Computed values

RhPd4 (space group R-3m); r2SCAN+SOC; density of states within about 0.4 eV of the Fermi level 1.617 states/eV per atom
Sb4SiSe7S (space group R3m); MN15-L; onset of strong absorption (10 per μm) 1.859 eV; reflectance at 589 nm 36.69 %; refractive index at 589 nm 4.006; extinction coefficient at 589 nm 0.502; refractive index at 193 nm 1.227; extinction coefficient at 193 nm 1.817
YTa7Se4 (space group Amm2), middle pair; rVV10; density of states within about 0.4 eV of the Fermi level 0.645 states/eV per atom
enargite-type Cu3PSe4; DFT (r2SCAN); lattice constant a 7.675 Å; lattice constant b 6.667 Å; lattice constant c 6.377 Å; vs experimental value: a = 7.697, b = 6.661, c = 6.381 Å (enargite, orthorhombic, powder XRD with Rietveld refinement, on the paper's own axes)
(100)-oriented MoRh2 surface (space group Pnma), 4.7 Å thick film; PET-OMat-S (machine-learned potential); surface energy 2.45 J/m2
naquite (FeSi), Mo atom occupying a Si lattice site, substitution level 1/16; DFT (PBEsol); net spin moment of the cell 2.018 μB; largest spin moment on one atom 0.595 μB
B2 CoAl (space group Pm-3m), Ir substituting for Al, 1 in 16; mBEEF; density of states within about 0.4 eV of the Fermi level 0.592 states/eV per atom
Ca6Pd5Ag (space group Cmmm); DFT (r2SCAN); density of states within about 0.4 eV of the Fermi level 0.316 states/eV per atom
In7RuSb8 (space group P-4m2), long dopant–dopant distance; DFT (PBEsol) (remark: doubtful); net spin moment of the cell 0.498 μB; largest spin moment on one atom 0.092 μB; interaction energy of the pair (negative for attraction) -0.165 eV
LaCu2F6 (space group C2/m); DFT (PBEsol); longitudinal speed of sound in a polycrystal 3.763 km/s; transverse speed of sound in a polycrystal 1.748 km/s; elastic Debye temperature 239.2 K
ordered Cd0.5Zn0.5Se0.5Te0.5 (space group P1), neutral vacant Zn site (site 2 of 4), 32 atoms per supercell, pure elements as reference; PBEsol+D3(BJ) (remark: doubtful: it includes the strain energy of another functional's geometry); defect formation energy 2.79 eV
SrIn4Ga3 (space group P4/mmm), neutral interstitial H atom, 32 atoms per supercell, pure elements as reference; hybrid DFT (HSE06) (remark: doubtful: it includes the strain energy of another functional's geometry); defect formation energy 0.87 eV